In experiments on Ag3AsO4 (P-43n), the volume is 14.31 Å³/atom (diffraction). At the PBEsol level, Ag3AsO4 (space group P-43n) shows a volume of 14.1 Å³/atom.
According to MACE-MPA-0 (machine-learned potential), TiMoCo3Al3 (space group R-3m) has an E_f of -0.22 eV per atom.
At the MACE-MPA-0 (machine-learned potential) level, InAlPAs (space group Pmm2) shows a K_0 of 73 GPa.
According to LDA, WMoS2Se2 (space group Cm) (-0.75% biaxial strain in the (100) plane) has a m_h* (harmonic average over directions) of 0.866 m₀.